With DFT (PBEsol), we obtain for rhombohedral VTiC (R3m, #160) a DOS near E_F (about ±0.2 eV) of 0.850 states/eV per atom, an average electron speed at the Fermi level of 2.772 10⁵ m/s, a Hill shear modulus of 46.60 GPa, a Young's modulus (Voigt–Reuss–Hill average) of 128.9 GPa, an elastic stiffness coefficient c11 of 333.8 GPa and an elastic stiffness coefficient c12 of 120.5 GPa.
Calculations on α-Sn (Fd-3m) (+1% uniaxial strain along [111]) with DFT (PBEsol) (remark: without LO-TO splitting) yield a highest-frequency Γ mode without LO–TO splitting of 182 cm^-1. In the lab, Sn (diamond cubic (alpha-Sn), Fd-3m) shows a highest zone-centre phonon of 198 cm⁻¹ (film, 300 K, Raman spectroscopy).
With DFT (PBEsol), we obtain for tetragonal Hf2Pd (I4/mmm, #139) (on the lattice of Hf2Cu) an electron-phonon resistivity at 300 K of 20.3 uOhm cm.
Calculations on cubic Nb3Au5 (Im-3m, #229) with PET-OMAD-S (machine-learned potential) (remark: doubtful: the cell and its end members may not have kept one structure) yield a mixing enthalpy (reference states: Nb and Au, both in space group Im-3m) of 75.39 meV per atom.
With DFT (PBEsol), we obtain for tetragonal BGa2AlN4 (P-42m, #111) a theoretical density of 5.057 g/cm3, an average nearest-neighbor distance ⟨d_NN⟩ of 1.741 Å, a unit cell dimension a of 4.252 Å, a unit-cell edge length c of 4.236 Å and a mean B-site bond distance (CN = 4) of 1.637 Å.
Calculations on monoclinic BaMg2Sb2 (C2/m, #12) with DFT (PBEsol) yield a Hill shear modulus of 25.75 GPa, a Young's modulus (Voigt–Reuss–Hill average) of 63.48 GPa, a Poisson's ratio from the Hill-averaged bulk and shear moduli of 0.233, a polycrystalline longitudinal sound velocity of 4.049 km s⁻¹, a polycrystalline transverse sound velocity of 2.390 km s⁻¹ and a Debye temperature from elastic wave velocities of 249.3 K.
Calculations on rhombohedral PtNiSi4 (R-3m, #166) (on the lattice of CoNiSi4) with DFT (PBEsol) yield a DOS near E_F (about ±0.2 eV) of 0.283 states/eV per atom.
Calculations on Ti2AlC MAX phase (P63/mmc, #194) with DFT (LDA) yield a DOS near E_F (about ±0.2 eV) of 0.333 states/eV per atom.
With DFT (PBEsol), we obtain for 3C-gallium phosphide (at 8 GPa) a m_e* of 0.31 mₑ. In the lab, GaP (F-43m) shows an electron mass of 0.25 m_e (n-type, cyclotron mass, B along [100], pulsed-field cyclotron resonance).
Calculations on trigonal YGaN2 (P3m1, #156) (-3% biaxial strain in the (0001) plane, other dimensions held) with DFT (PBE) yield a harmonic average of the effective mass of holes over crystal directions of 2.357 mₑ, a ΔE vs. the undeformed cell of 23.74 meV per atom and a mean in-plane stress σ_∥ (positive = tensile) of -8.761 GPa.
With PBEsol+D3(BJ), we obtain for trigonal AlBPSb (P3m1, #156) an atomic volume of 19.0 Å³/atom.
With PW91, we obtain for rocksalt calcium sulfide (Fm-3m, #225) (at 1 GPa) a m_e* of 0.40 mₑ.